First-principles data

rhombohedral NaTbSe2 (space group R-3m) was studied in rev-vdW-DF2, where its volume per atom equals 25.5 Å³ per atom. Within r²SCAN+rVV10, the (31-2) face of monoclinic Nb3Mo7 (space group C2/m) is found to have a γ_surf of 3.22 J m-2. The (10-10) face of rhombohedral Sr4IrO6 (space group R-3c) was studied in r²SCAN, where its γ_surf equals 1.11 J m-2. Within HSE06, Lu2WO6 (space group P2/c) is found to have a computed Eg^dir of 4.75 eV. Within r²SCAN+rVV10, CoGa3(NO2)4(NO3)16 (space group C2) is found to have a D_calc of 2.48 g cm⁻³, an energy relative to competing phases of -4 meV per atom and a cohesive energy per atom of 3.81 eV atom⁻¹. Within r²SCAN, Li5Hg6Ga (space group Cmmm) is found to have a bulk elastic modulus of 39 GPa. A Vac_Ga[0] center in tetragonal CuGa5Se8 (space group P-42m) was studied in r²SCAN+rVV10 (remark: unsure), where its change in total cell magnetization due to one vacancy equals 0.00 μB. A Tc_Ta center in LiNbO3-type lithium tantalate was studied in the study of a defect (r²SCAN, against HSE06's band edges), where its defect formation energy E_f (EF at midgap, most favorable chemical potentials) equals 0.56 eV. Within r²SCAN+rVV10, the (114) face of tetragonal Gd2Sb (space group I4/mmm) is found to have an E_vac − EF of 3.34 eV. perovskite Ti3AlC was studied in r²SCAN+rVV10, where its net magnetization equals 0.00 μ_B/atom. Within r²SCAN, monoclinic Sc4SeS4 (space group C2/m) is found to have a Wulff shape elongation of 1.03, a flatness of the Wulff construction of 1.071, a percentage area of the main crystallographic form in the equilibrium habit of 63 %, a weighted surface energy of the Wulff shape of 0.55 J m-2, a 5 nm particle formation energy of -2.024 eV atom⁻¹ and a degree of sphericity of the equilibrium crystal habit of 0.83. The (102) surface of CdIn2GeAs4 (space group I-42m) was studied in r²SCAN, where its adsorption energy of intact NH3 (r²SCAN) equals -1.09 eV. rhombohedral Ti2NbMo2 (space group R-3m) was studied in r²SCAN, where its D_calc equals 7.68 g cm⁻³, its energy relative to competing phases equals -1 meV per atom, its cohesive energy per atom equals 5.50 eV atom⁻¹ and its DOS at the Fermi level equals 1.05 per eV per atom. Cu2HgIn2S5 (space group C2221) was studied in r²SCAN+rVV10, where its volume per atom equals 21.8 Å³ per atom. Within r²SCAN, the (100) surface of FeRh6In3 (space group P21/m) is found to have an E_vac − EF of 4.27 eV. Within r²SCAN+rVV10, the (201) face of orthorhombic InSbSe (space group Pnma) (remark: may be polar) is found to have a γ_surf of 0.60 J m-2. Within RPBE, the (0001) face of CrSi2-type niobium digermanide (remark: on (0001), next to Ge and Nb) is found to have a dissociative adsorption barrier of gas-phase N2 (RPBE) of 2.05 eV, an activation barrier Ea for N2(ads) dissociation calculated with the RPBE functional of 2.56 eV and a RPBE energy of N2 fragments coadsorbed on neighboring sites of 0.66 eV. Within r²SCAN, the (01-1) face of triclinic Mg7NiIn8F40 (space group P-1) is found to have a γ_surf of 0.50 J m-2. Nd3SbO7 (space group Cmcm) was studied in r²SCAN, where its D_calc equals 7.00 g cm⁻³ and its energy relative to competing phases equals -65 meV per atom. tetragonal SrAg4Ga8 (space group I4/mmm) was studied in r²SCAN, where its volume per atom equals 18.6 Å³ per atom. Within r²SCAN, monoclinic Lu2HgO4 (space group C2/m) is found to have an interband spacing to the next-higher band at the electron band edge of 2.27 eV, a minimum energy spacing between the highest and second-highest valence bands near the band edge of 0.01 eV, a smallest principal effective mass of holes of 2.70 m_e, a mh* along the heaviest direction of 6.43 m_e, a magnitude of the exchange splitting of the valence band edge of 0.00 eV and a splitting between the top two valence bands at the VBM of 0.11 eV. Within r²SCAN, orthorhombic Tm2GeO5 (space group Pnma) is found to have a bulk elastic modulus of 165 GPa. Within r²SCAN, Sr2Ga2F10·H2O (space group Cmce) is found to have a volume per atom of 12.0 Å³ per atom. Measurements on it find a volume of 12.03 Å³/atom (295 K, diffraction). Within r²SCAN, tetragonal ErPd5Si (space group P4/mmm) is found to have a bulk elastic modulus of 160 GPa.